compound	space group	system	lab value	method	remark	result
tetragonal TiNiGe	P4/nmm	-	-	GGA-PBEsol	-	DOS near E_F (about ±0.2 eV) 0.499 states/eV per atom
Sc2TaNbSe6	R3	-	-	r²SCAN	-	DOS near E_F (about ±0.2 eV) 0.481 states/eV per atom
NbAl	Cmmm	-	-	revTPSS	-	DOS near E_F (about ±0.2 eV) 0.444 states/eV per atom
bcc iron	Im-3m	-	shear modulus = 83 GPa (bcc), Young's modulus = 206 GPa (293 K), C11 = 237 GPa (α, bcc, single crystal, 298 K)	LDA	-	DOS near E_F (about ±0.2 eV) 0.992 states/eV per atom; average electron speed at the Fermi level 4.255 10⁵ m/s; spin polarization P close to the Fermi level 35.66 %; VRH shear modulus G 118.8 GPa; polycrystalline Young's modulus (Hill) 307.7 GPa; elastic constant C11 357.2 GPa
rhombohedral Hg2AsI	R3m	-	-	GGA-PBEsol	-	DOS near E_F (about ±0.2 eV) 0.093 states/eV per atom
cubic Ru3Si	Fm-3m	-	-	GGA-PBE	-	DOS near E_F (about ±0.2 eV) 1.303 states/eV per atom; average electron speed at the Fermi level 2.396 10⁵ m/s; spin polarization P close to the Fermi level 9.61 %; maximum site-projected spin moment 1.014 μB
rhombohedral Hf2V3N5	R-3m	-	-	LDA	-	DOS near E_F (about ±0.2 eV) 0.663 states/eV per atom
tetragonal HfTiN2	P4/mmm	uniaxial [110] strain of +1.6%	-	GGA-PBEsol	-	DOS near E_F (about ±0.2 eV) 0.397 states/eV per atom; average electron speed at the Fermi level 7.581 10⁵ m/s; strain energy per atom 4.742 meV per atom; uniaxial tensile stress (negative in compression) 9.032 GPa
trigonal PtMoSe2Te2	P3m1	-	-	r²SCAN+D3(BJ)	-	DOS near E_F (about ±0.2 eV) 0.490 states/eV per atom
HfNb2Si3	Cmmm	-	-	GGA-PBEsol	-	DOS near E_F (about ±0.2 eV) 0.494 states/eV per atom
Ge2S3Se	P3m1	-	-	LDA	-	DOS near E_F (about ±0.2 eV) 0.176 states/eV per atom
orthorhombic PtNiGe2	Pmc21	+2.4% biaxial strain parallel to (001)	-	GGA-PBEsol	-	DOS near E_F (about ±0.2 eV) 0.327 states/eV per atom; average in-plane stress (tensile positive) 3.359 GPa
orthorhombic nickel monosilicide	Pnma	-1.5% biaxial strain parallel to (001)	-	LDA	-	DOS near E_F (about ±0.2 eV) 0.268 states/eV per atom
tetragonal CoPtCu2	P4mm	-	-	GGA-PBE	-	DOS near E_F (about ±0.2 eV) 0.655 states/eV per atom; average electron speed at the Fermi level 3.659 10⁵ m/s; spin polarization P close to the Fermi level -40.48 %; maximum site-projected spin moment 1.706 μB
tetragonal WMoS6	P4/mmm	-	-	BLYP	-	DOS near E_F (about ±0.2 eV) 0.647 states/eV per atom
cubic zinc selenide	Fm-3m	-	-	rSCAN	-	DOS near E_F (about ±0.2 eV) 0.180 states/eV per atom; average electron speed at the Fermi level 4.770 10⁵ m/s
hexagonal Ti3Pd3GeSi2	P-62m	12 GPa	-	GGA-PBEsol	-	DOS near E_F (about ±0.2 eV) 0.502 states/eV per atom
cubic Ga2MnSi	Fm-3m	-	-	LDA	not the ground state	DOS near E_F (about ±0.2 eV) 0.974 states/eV per atom; average electron speed at the Fermi level 3.270 10⁵ m/s; spin polarization P close to the Fermi level -62.56 %; maximum site-projected spin moment 2.891 μB
tetragonal Y3Ti3Al2C2	P4mm	-	-	AM05	-	DOS near E_F (about ±0.2 eV) 0.700 states/eV per atom
MoReS4	-	two-dimensional crystal	-	r²SCAN	-	DOS near E_F (about ±0.2 eV) 0.523 states/eV per atom
rhombohedral Co4Al3Si	R3	-	-	r²SCAN	-	DOS near E_F (about ±0.2 eV) 0.672 states/eV per atom; spin polarization P close to the Fermi level -38.91 %; maximum site-projected spin moment 0.782 μB
B1 tantalum carbide	-	-	shear modulus = 216 GPa (room-temperature experiment of Brown et al. 1966), Young's modulus = 560 GPa, C11 = 550 GPa (B1, single crystal, neutron data), C12 = 150 GPa (B1, single crystal, neutron data)	AM05	-	DOS near E_F (about ±0.2 eV) 0.311 states/eV per atom; average electron speed at the Fermi level 9.659 10⁵ m/s; VRH shear modulus G 233.7 GPa; polycrystalline Young's modulus (Hill) 572.6 GPa; elastic constant C11 791.5 GPa; elastic constant C12 124.7 GPa
hexagonal NbWSi	P-62m	at the lattice parameters of NbMnSi	-	GGA-PBEsol	-	DOS near E_F (about ±0.2 eV) 0.368 states/eV per atom
cubic BaSrCr2O6	Fm-3m	+3% biaxial strain parallel to (001)	-	r²SCAN	-	DOS near E_F (about ±0.2 eV) 0.717 states/eV per atom; maximum site-projected spin moment 1.976 μB